Computed values

| Compound | Symmetry | System | Theory | Remark | Result | expt. |
|---|---|---|---|---|---|---|
| zinc-blende BP | F-43m | - | r²SCAN+D3(BJ) | - | volume 12 Å³ per atom | volume = 11.77 Å³/atom (diffraction) |
| BaCaTi2O6 | Imm2, #44 | on the lattice of BaSrTi2O6 | DFT (PBEsol) | - | mean distance to the nearest neighbour 2.025 Å; mean distance from the Ca site to its 12 nearest neighbours 2.815 Å | - |
| LaAsTe3 | P21/m, #11 | -1.5% uniaxial strain along [100] | MACE-MPA-0 (machine-learned potential) | doubtful: it relaxed to a cell whose proportions differ from the given one's by over 8% | energy relative to the unstrained cell 1.538 meV/atom; uniaxial stress, positive in tension -1.081 GPa | - |
| In5P2As3 | Cm, #8 | - | GFN1-xTB (tight binding) | without LO-TO splitting | top optical phonon 338 cm⁻¹ | - |
| Cd3Mg3SeTe5 | Cm, #8 | - | PET-OMat-S (machine-learned potential) | - | energy of formation -0.7 eV per atom | - |
| BiSb | Fm-3m, #225 | - | r²SCAN+SOC | doubtful: it includes the strain energy of another functional's geometry | energy relative to the P4/mmm structure -21.76 meV/atom | - |
| wurtzite BeTe | - | -1.2% biaxial strain in the (0001) plane | SevenNet-l3i5 (machine-learned potential) | - | volume 22 Å³ per atom | - |
| ZrHf2NbN4 | Cmmm, #65 | - | PET-MAD-S 1.6 (machine-learned potential) | - | energy of formation -1.7 eV per atom | - |
| Fe2CoPt | Pmm2, #25 | +1.6% biaxial strain in the (001) plane | PBE+rVV10L | - | theoretical band gap 0.0 eV | - |
| matlockite-type BiOI | - | -0.8% biaxial strain in the (001) plane | r²SCAN+D3(BJ) | - | energy relative to the unstrained cell 1.447 meV/atom; mean in-plane stress, positive in tension -1.123 GPa | - |
| LaYS3 | P3m1, #156 | -0.5% uniaxial strain along [11-20] | DFT-LDA | - | theoretical band gap 2.0 eV | unstrained LaYS3 (P21/m): band gap = 2.0 eV (at an unstated temperature) |
| BaNb3O6 | R3m | -1% uniaxial strain along [0001] | DFT (PBEsol) | - | lattice constant a 12.16 Å; lattice constant c 2.825 Å; density 7.048 g/cm³; mean distance to the nearest neighbour 2.117 Å; shortest distance from Nb to its first shell of neighbours 2.060 Å; longest distance from Nb to its first shell of neighbours 2.172 Å | unstrained BaNb3O6 (R3m): a = 11.433, c = 3.495 Å (diffraction) |